Simulation summary

PBEsol+U+V (U and V by linear response) gives CuFeO3 (R-3) (element: Cu) a PBEsol+U+V band gap of 0.93 eV.
As measured, MnFe2O4 (Fd-3m) has a band gap of 1.5 eV (nanostructure, 6 nm, diffuse reflectance). PBEsol+U+V (U and V by linear response) gives jacobsite (MnFe2O4) (element: Fe) a PBEsol+U+V band gap of 1.96 eV.